Task: estimate the PBE+D3(BJ) result for WHfS2Te2 (P-6m2).
Answer: formation energy -0.78 eV per atom

Task: estimate the PET-OMat-S (machine-learned potential) result for ZnSbS (No. 62).
Answer: formation energy -0.27 eV per atom

Q: What does DFT (PBE) give for TaSiCSn (Pmm2) (at 5 GPa)?
A: The volume is 16.4 Å³ per atom.

Q: What does PET-OMat-S (machine-learned potential) give for HfCr2 (No. 194)?
A: The formation energy is -0.10 eV per atom.

Q: What does HSE06 hybrid DFT give for LaLuTaNbO8 (P2)?
A: The calculated smallest direct gap is 5.234 eV.

Task: estimate the DFT (PBEsol) result for a sheet of ordered InSe0.5S0.5 (+1.5% biaxial strain in its plane) (remark: doubtful).
Answer: hole mass (harmonic mean over directions) 3.590 m_e

Task: estimate the DFT (PBEsol) result for ZrGe3Si2N8 (No. 5) (+1.5% biaxial strain in the (001) plane) (remark: doubtful).
Answer: hole mass (harmonic mean over directions) 1.697 m_e

Task: estimate the DFT-LDA result for Fe3Zn (No. 221) (on the lattice of Fe3Ag).
Answer: density of states within about 0.2 eV of the Fermi level 1.015 states/eV per atom, mean Fermi velocity 2.633 10⁵ m/s, spin polarisation near the Fermi level 8.33 %, shear modulus (Hill average) 45.19 GPa, Young's modulus (Hill average) 117.0 GPa and elastic constant C11 110.8 GPa

Q: What does SevenNet-0 (machine-learned potential) give for Pb2HfTiO6 (No. 225)?
A: The shear modulus (Hill average) is 57.84 GPa, the Young's modulus (Hill average) is 155.8 GPa, the elastic constant C11 is 287.8 GPa, the elastic constant C12 is 109.8 GPa, the elastic constant C44 is 43.03 GPa and the Poisson's ratio (Hill average) is 0.346.

Q: What does rVV10 give for NaHg2 (No. 191)?
A: The density of states within about 0.2 eV of the Fermi level is 0.367 states/eV per atom.

Task: estimate the rev-vdW-DF2 result for ZnGeO2 (No. 12) (at 3 GPa).
Answer: lattice constant a 4.386 Å, lattice constant b 4.245 Å, lattice constant c 9.955 Å, density 6.096 g/cm³, mean distance to the nearest neighbour 2.038 Å and shortest distance from Zn to its first shell of neighbours 2.100 Å

Task: estimate the DFT (PBE) result for LaYB6C6 (No. 160) (+2% biaxial strain in the (0001) plane).
Answer: density of states within about 0.4 eV of the Fermi level 0.194 states/eV per atom

Task: estimate the r2SCAN meta-GGA result for Nb5TiC3B3 (P3m1) (at 7.5 GPa).
Answer: volume 11.2 Å³ per atom

Task: estimate the PBE0@PBE result for GaAl5N3P3 (No. 8) (+1% biaxial strain in the (001) plane).
Answer: calculated smallest direct gap 1.774 eV

Task: estimate the HSE06 hybrid DFT result for Cu2InAlO4 (No. 164) (on the lattice of Cu2GaAlO4).
Answer: calculated band gap 2.16 eV

Task: estimate the RPBE result for Co3NiCu2 (No. 8) (+2% uniaxial strain along [010]).
Answer: magnetic moment 0.94 μB per atom

Task: estimate the DFT (PBEsol) result for Si3Ge2Sn (No. 156) (+0.5% uniaxial strain along [0001]).
Answer: density of states within about 0.2 eV of the Fermi level 0.086 states/eV per atom

Task: estimate the r2SCAN meta-GGA result for a sheet of InSb3Se3Te3 (remark: doubtful).
Answer: electron affinity 4.77 eV

Q: What does DFT (PBEsol) give for MgCd3ZnTe5 (Cm) (+1% biaxial strain in the (001) plane)?
A: The calculated smallest direct gap is 0.987 eV.

Task: estimate the DFT (PBEsol) result for CsCl-type RuSi (Pm-3m) (-1% biaxial strain in the (001) plane).
Answer: volume 12.2 Å³ per atom

Experiment gives YNbO4 (C2/c) at ambient pressure a volume of 12.36 Å³/atom (diffraction).
Task: estimate the PET-OMAD-S (machine-learned potential) result for fergusonite YNbO4 (C2/c) (at 5 GPa).
Answer: volume 11.7 Å³ per atom

Q: What does SCAN give for tungsten mononitride (WN) (No. 186) (remark: doubtful)?
A: The mean Fermi velocity is 4.080 10⁵ m/s.

Q: What does DFT (PBEsol) give for PtNi7Si4 (Pmm2)?
A: The lattice constant a is 3.698 Å, the lattice constant b is 4.883 Å, the lattice constant c is 7.476 Å, the density is 8.835 g/cm³ and the mean distance to the nearest neighbour is 2.320 Å.

Task: estimate the DFT (PBE) result for ZrWN2 (P-6m2).
Answer: density of states within about 0.2 eV of the Fermi level 0.388 states/eV per atom

Task: estimate the HSE06 hybrid DFT result for a sheet of SnO2 (on the lattice of PtO2).
Answer: calculated smallest direct gap 5.336 eV

Task: estimate the GW (G₀W₀@PBE) result for InNbO4 (P-4m2) (at 2 GPa).
Answer: calculated smallest direct gap 3.414 eV

Q: What does GW (G₀W₀@PBEsol) give for Hf3ZrO8 (Amm2)?
A: The calculated smallest direct gap is 6.183 eV.

Task: estimate the DFT (PBEsol) result for Ga3AlAs4 (Cm) (+1.5% uniaxial strain along [001]).
Answer: electron effective mass 0.05 electron masses

Q: What does r2SCAN meta-GGA give for ordered RuGe0.25Si0.75 (No. 146) (-1.5% biaxial strain in the (0001) plane)?
A: The lattice constant a is 6.585 Å, the lattice constant c is 8.373 Å, the density is 8.892 g/cm³, the mean distance to the nearest neighbour is 2.385 Å, the shortest distance from Si to its first shell of neighbours is 2.371 Å and the longest distance from Si to its first shell of neighbours is 3.005 Å.

Task: estimate the MACE-MPA-0 (machine-learned potential) result for Ba3SrSn4O12 (Pmm2) (+1.2% uniaxial strain along [100]).
Answer: volume 14.5 Å³ per atom

Experiment gives TiC (NaCl type, Fm-3m) a formation enthalpy of -183.8 kJ/mol.
Q: What does revPBE give for titanium carbide (TiC) (No. 194) (remark: doubtful: it includes the strain energy of another functional's geometry)?
A: The formation energy is -0.65 eV per atom.

Task: estimate the rigid-ion Morse (force field) result for MgZnO2 (P3m1) (+3% biaxial strain in the (0001) plane) (remark: doubtful: it relaxed to a cell whose proportions differ from the given one's by over 8%).
Answer: volume 10.6 Å³ per atom